Formula & Symmetry & Case & lab value & Method & Remark & Result \\
\hline
lithium indium sulfide (LiInS₂) & I4₁/amd & - & - & r²SCAN & - & compression modulus 53 GPa \\
AgPd₆Ca & P4/mmm & - & - & r²SCAN & - & computed band gap E_g 0.00 eV \\
CuTlS & Cmcm & - & - & r2SCAN+rVV10 & - & average volume per atom 24.4 Å^3/atom \\
CuFeS2 & Pna21 & - & CuFeS2 (I-42d): smallest direct gap 0.76 eV (film, spectroscopic ellipsometry) & HSE & - & computed direct band gap 1.59 eV \\
Th₂KO₂ & I4/mmm & - & - & r²SCAN & - & calculated density 5.70 g/cc; energy relative to competing phases 514 meV per atom; cohesive energy per atom 5.69 eV per atom; N(E_F) 0.73 per eV per atom \\
C2A (Ca₂Al₂O₅) & Pbam & - & Ca2Al2O5 (Ima2): density 3.481 g/cm³ (X-ray density) & r²SCAN & - & calculated density 3.63 g/cc; energy relative to competing phases 66 meV per atom; cohesive energy per atom 6.08 eV per atom \\
(001)-oriented ZrCr₄N₅ surface & I4/m & - & - & GGA-PBEsol & - & surface energy γ 1.24 J/m^2 \\
praseodymium pyrosilicate (Pr₂Si₂O₇) & P1̄ & (001) slab, against: SiC & - & r²SCAN & 4f levels left out & ionisation energy I at the semilocal level 6.95 eV; semilocal EA 1.66 eV \\